Computed values

Calculations on LiHfIrGe [F-43m, #216] with PET-MAD-S 1.6 (machine-learned potential) yield a bulk modulus of 155 GPa.
With OFR2, we obtain for CaYPdAg [F-43m, #216] a formation energy of -0.49 eV/atom.
With DFT-LDA, we obtain for SrPd2In [R-3m, #166] a formation energy of -0.64 eV/atom.
With r²SCAN, we obtain for CaWO4 [P2/c] a volume of 12.9 Å³/atom. Experiment gives CaWO4 (I41/a) a volume of 13.04 Å³/atom (298 K, diffraction).
Calculations on Be4CdZn3Te8 [P3m1] with PET-MAD-S 1.6 (machine-learned potential) yield a bulk modulus of 49 GPa.
Calculations on MgZn4SSe4 [I-4m2, #119] (+2% [001] uniaxial strain) with GGA-PBEsol yield a lowest optical phonon at the zone centre (negative if imaginary) of 45.94 cm⁻¹.
Calculations on Si3GeTe4I4 [P1, #1] ((010) in-plane biaxial strain of -1.5%) with rVV10 (remark: without LO-TO splitting) yield a highest zone-center phonon frequency of 454 cm-1.
With SevenNet-0 (machine-learned potential), we obtain for V3Mo5 [P4/mmm] a volume of 14.9 Å³/atom.
With GGA-PBEsol, we obtain for Ba3Mg3Sb2AsH3 [R3] a volume of 23.5 Å³/atom.
With GGA-PBEsol, we obtain for LaRh2PtB [P4/mmm] a bulk modulus of 187 GPa.
Calculations on SrSnV2O8 [P-3m1, #164] ((11-20) in-plane biaxial strain of -4.5%) with r²SCAN yield a calculated band gap of 3.63 eV.
With TM, we obtain for Y2IrNi3 [R-3m, #166] a volume of 15.6 Å³/atom.